DFT results

rev-vdW-DF2 run on Co3O4 in Fd-3m finished: unit cell dimension a = 8.056 Å; vs lab value: a = 8.09 Å (H1_1 (spinel type), diffraction)
PET-MAD (a learned potential that was trained on r2SCAN), at its own relaxed structure and not DFT's run on MgAl2O4 spinel in Fd-3m finished: V/N = 9 Å^3/atom; vs lab value: volume = 9.45 Å³/atom (diffraction)